Compound & Space group & System & observed & Theory & Result \\
\hline
Zr$_2$N$_2$Te & Immm & - & - & DFT-HSE06 & lattice constant a 3.730 Å; lattice constant b 4.099 Å; lattice constant c 12.72 Å; density 5.774 g/cm³; mean distance to the nearest neighbour 2.312 Å; shortest distance from Te to its first shell of neighbours 2.983 Å \\
C$_{11}$H$_{12}$FIN$_4$O$_3$ & P1 & at 1 GPa & C11H12FIN4O3 (P1): a = 5.26, b = 7.157, c = 9.013 Å (single crystal, 293 K, single-crystal X-ray diffraction, on the paper's own axes) & r2SCAN+D3(BJ) & lattice constant a 5.349 Å; lattice constant c 8.944 Å; density 2.208 g/cm³; mean distance to the nearest neighbour 1.177 Å; shortest distance from C to its first shell of neighbours 1.074 Å; longest distance from C to its first shell of neighbours 1.430 Å \\
Rb$_2$Cu$_2$STe & Amm2 & - & - & DFT-HSE06 & lattice constant a 5.194 Å; lattice constant b 5.310 Å; lattice constant c 15.41 Å; density 3.576 g/cm³; mean distance to the nearest neighbour 2.646 Å; shortest distance from Te to its first shell of neighbours 2.453 Å \\
Pb$_2$SnS$_3$ & Amm2 & uniaxially strained by -1.5% along [001] & - & r2SCAN+rVV10 & lattice constant a 12.60 Å; lattice constant b 4.114 Å; lattice constant c 11.51 Å; density 7.002 g/cm³; mean distance to the nearest neighbour 2.645 Å; shortest distance from Sn to its first shell of neighbours 2.523 Å \\
Pt$_4$SiGe$_3$ & Pm & -1% isotropic strain within the (100) plane & - & DFT-r2SCAN & lattice constant a 5.816 Å; lattice constant b 3.635 Å; lattice constant c 6.040 Å; density 13.35 g/cm³; mean distance to the nearest neighbour 2.465 Å; shortest distance from Pt to its first shell of neighbours 2.401 Å \\
Mg$_2$ZrPbO$_6$ & R3 & +3% isotropic strain within the (0001) plane & - & DFT-HSE06 & lattice constant a 5.482 Å; lattice constant c 13.99 Å; density 6.062 g/cm³; mean distance to the nearest neighbour 2.086 Å; shortest distance from Mg to its first shell of neighbours 2.096 Å; longest distance from Mg to its first shell of neighbours 2.225 Å \\
ScZr$_5$ & Cm & at 0.5 GPa & - & DFT-r2SCAN & lattice constant a 11.69 Å; lattice constant b 3.242 Å; lattice constant c 7.625 Å; density 5.920 g/cm³; mean distance to the nearest neighbour 3.157 Å; shortest distance from Sc to its first shell of neighbours 3.158 Å \\
Ir$_7$Ga & Fm$\bar{3}$m & - & - & DFT-r2SCAN & lattice constant a 7.683 Å; density 20.73 g/cm³; mean distance to the nearest neighbour 2.716 Å \\
AlGa3O6 & R3 & +1% biaxial strain in the (0001) plane & - & DFT-r2SCAN & lattice constant a 4.987 Å; lattice constant c 13.26 Å; density 5.793 g/cm³; mean distance to the nearest neighbour 1.917 Å; shortest distance from Al to its first shell of neighbours 1.887 Å; longest distance from Al to its first shell of neighbours 1.974 Å \\
Ba3Cu6SiGe2 & C2/m & - & - & DFT-r2SCAN & lattice constant a 7.309 Å; lattice constant b 12.66 Å; lattice constant c 6.151 Å; density 6.147 g/cm³; mean distance to the nearest neighbour 2.620 Å; β of the conventional cell 113.4 ° \\
FeAl & Pm-3m & +1.6% biaxial strain in the (111) plane & unstrained FeAl (Pm-3m): density = 5.6 g/cm³; unstrained FeAl (cubic, cP2, Pm-3m): a = 2.895 Å & DFT-PBEsol & lattice constant a 2.870 Å; density 5.822 g/cm³; mean distance to the nearest neighbour 2.448 Å; shortest distance from Al to its first shell of neighbours 2.448 Å; longest distance from Al to its first shell of neighbours 2.497 Å; strain normal to the (111) plane -0.651 % \\
wurtz-kesterite Ag$_2$ZnSiS$_4$ & - & uniaxially strained by +0.5% along [001] & unstrained Ag2ZnSiS4 (monoclinic, Pc): density = 4.366 g/cm³ (calculated from X-ray cell) & DFT-HSE06 & lattice constant a 6.443 Å; lattice constant b 6.587 Å; lattice constant c 10.25 Å; density 4.296 g/cm³; mean distance to the nearest neighbour 2.262 Å; shortest distance from Si to its first shell of neighbours 2.128 Å \\
A15 vanadium-gallium & - & treated as non-magnetic & V3Ga (A15, Pm-3n): a = 4.816 Å; V3Ga (A15 (Cr3Si type), Pm-3n): density = 6.6 g/cm³ & DFT-PBEsol & lattice constant a 4.724 Å; density 7.010 g/cm³; mean distance to the nearest neighbour 2.432 Å \\
Sc$_2$FeCo$_3$ & R$\bar{3}$m & +0.8% isotropic strain within the (0001) plane & - & DFT-PBEsol & lattice constant a 4.913 Å; density 6.760 g/cm³; mean distance to the nearest neighbour 2.493 Å; shortest distance from Fe to its first shell of neighbours 2.367 Å; longest distance from Fe to its first shell of neighbours 2.367 Å; strain normal to the (0001) plane -0.349 % \\
Ag$_2$HgSnSTe$_3$ & Cm & +1.6% isotropic strain within the (010) plane & - & DFT-r2SCAN & lattice constant a 8.962 Å; lattice constant b 8.874 Å; lattice constant c 7.800 Å; density 6.181 g/cm³; mean distance to the nearest neighbour 2.645 Å; shortest distance from S to its first shell of neighbours 2.442 Å \\
Ir2GaB & Cmcm & - & - & DFT-r2SCAN & lattice constant a 2.868 Å; lattice constant b 12.31 Å; lattice constant c 5.634 Å; density 15.52 g/cm³; mean distance to the nearest neighbour 2.311 Å \\